compound, space group, system, method, remark, result, experiment
ordered In0.5Al0.5Sb, R3m, -, PBE+D3, without LO-TO splitting, highest-frequency Γ mode without LO–TO splitting 308 cm⁻¹, -
ordered Hf0.25Zr0.75S2, I-42m, -, DFT-PBE, -, harmonic mean of the directional hole effective masses 0.477 m0, -
WSSe, -, "two-dimensional structure, -1.2% in-plane biaxial strain", DFT-r2SCAN, doubtful, electron affinity (EA) 4.0 eV, -
ordered Ge1.5Si1.5N4, C2, "(010) biaxial strain, ε = +1.2%", DFT-PBE, -, avg. in-plane stress (+ = tension) 3.755 GPa, -
Ba2SnZrO6, P4/mmm, -, DFT-PBE, -, GH 90.94 GPa; VRH-averaged elastic modulus E 223.0 GPa; elastic constant C11 258.0 GPa; elastic constant C12 73.40 GPa; elastic constant C13 74.04 GPa, -
W2AuAl5, P4/mmm, under an applied pressure of 5 GPa, EAM (force field), -, atomic volume 16 Å³/atom, -
ordered W0.5Mo0.5, Cmmm, "(010) biaxial strain, ε = +1.5%", CHGNet 0.3.0 (machine-learned potential), without LO-TO splitting, highest-frequency Γ mode without LO–TO splitting 147 cm⁻¹, -
TaW, Cmmm, -, rev-vdW-DF2, -, bulk modulus 251 GPa, -
W2MoN3, Amm2, "(010) biaxial strain, ε = +3%", MACE-MPA-0 (machine-learned potential), -, atomic volume 10 Å³/atom, -
Ga3AlO6, R3, -2.4% uniaxial strain along [1-100], MACE-MPA-0+D3(BJ) (machine-learned potential), -, strain energy Es 5.434 meV per atom; tension-positive uniaxial stress -7.723 GPa, -
Ag2NiSn, Pm, +0.75% biaxial strain in the (001) plane, DFT-r2SCAN, -, calculated band gap 0.0 eV, -
Mg5S4Se, Cm, -, DFT-PBEsol, -, formation energy from the elements -1.4 eV/atom, -
SnSi7C8, P3m1, +2.25% shear strain between [11-20] and [0001], HSE06@PBE, -, calculated band gap 1.6 eV, -
LaPtAl3, I4mm, -, PET-MAD-S 1.6 (machine-learned potential), without LO-TO splitting, highest-frequency Γ mode without LO–TO splitting 316 cm⁻¹, -
CsCl-type ruthenium monoaluminide, -, using the RuGa cell parameters, DFT-PBEsol, -, N(E) within ~0.2 eV of EF 0.839 states/eV per atom; average Fermi velocity 5.331 10⁵ m/s, -
beta-salt of tartar, -, "+1.5% strain along the [010] axis, no transverse cell relaxation", DFT-PBE, -, calculated lowest direct band-gap energy E_dir 3.702 eV, -
SnMoSe4, P3m1, -, rev-vdW-DF2, -, N(E) within ~0.2 eV of EF 0.301 states/eV per atom, -
InTe (indium(II) telluride), Fm-3m, -, PET-OMat-S (machine-learned potential), -, atomic volume 31 Å³/atom, volume 29.22 Å³/atom (diffraction)
ScTeCl, -, sheet, DFT (LDA), -, CBM effective mass 0.88 m0, -
ordered GaP0.75Sb0.25, Amm2, -, WC, without LO-TO splitting, highest-frequency Γ mode without LO–TO splitting 358 cm⁻¹, -
Li2Fe2TeO6, C2/m, -, PBE+U, -, atomic volume 12 Å³/atom, -
SnSTe, -, two-dimensional structure, DFT-PBE, -, average nearest-neighbor distance 2.743 Å; thickness between the outermost atoms 3.771 Å; lattice constant a 3.858 Å; cell length b 6.820 Å; average first-shell bond length around the Sn site 2.648 Å, -
ordered Sn0.5Ge0.5O2, Cmmm, +2.4% [010] uniaxial strain, PBE+D3, -, strain energy Es 6.585 meV per atom; tension-positive uniaxial stress 7.572 GPa, -
BP, Fmm2, -, DFT (LDA), doubtful: it includes the strain energy of another functional's geometry, relative energy vs. the wurtzite polymorph 478.3 meV per atom, -
Na2MnZnSb2, P-4m2, -, DFT-PBE, -, formation energy from the elements -0.3 eV/atom, -
InAl2N3, P3m1, -, DFT-PBEsol, doubtful, static dielectric constant ε0 10, -
elpasolite caesium lithium yttrium chloride, Fm-3m, "+2% strain along the [110] axis, no transverse cell relaxation", DFT-r2SCAN, -, lowest zone-center optical phonon frequency (negative if imaginary) 41.67 cm⁻¹; mean electronic dielectric constant ε∞ 2.773; orientationally averaged refractive index in the long-wavelength limit 1.665, unstrained Cs2LiYCl6 (Fm-3m): refractive index 1.81 (at 305 nm)
D023 HfAl3, I4/mmm, +0.75% biaxial strain in the (100) plane, DFT-r2SCAN, -, atomic volume 17 Å³/atom, -
ordered Ca0.5Sr0.5ZrO3, Amm2, -, rigid-ion Morse (force field), without LO-TO splitting, highest-frequency Γ mode without LO–TO splitting 909 cm⁻¹, -
rhombohedral potassium metaniobate, -, "+2% (0001) biaxial strain, out-of-plane dimension fixed", DFT-HSE06, -, calculated band gap 4.2 eV, -
HfZrWNb2N5, Imm2, -, DFT-PBE, -, formation energy from the elements -1.1 eV/atom, -
In2Al3NP4, R3m, under an applied pressure of 6 GPa, SevenNet-0 (machine-learned potential), -, atomic volume 19 Å³/atom, -